As measured, Cd2CuInSe4 (alloy, F-43m) has a band gap of 1.05 eV. According to hybrid DFT (HSE06), monoclinic Cd2CuInSe4 (space group #8) has a calculated E_g^dir of 0.676 eV.

At the DFT (PBEsol) level, the (100) surface plane of tetragonal As4Mg2SiSn (space group #82) (t_film = 12.0 Å) shows a calculated E_g^dir of 1.034 eV.

At the HISS level, the (110) surface plane of orthorhombic AcBr2I (space group #63) (t_film = 8.9 Å) shows a calculated E_g^dir of 4.293 eV.

According to HSE12, the (001) surface plane of orthorhombic Ag2BaGeS4 (space group #23) (t_film = 8.0 Å) has a calculated E_g^dir of 3.154 eV.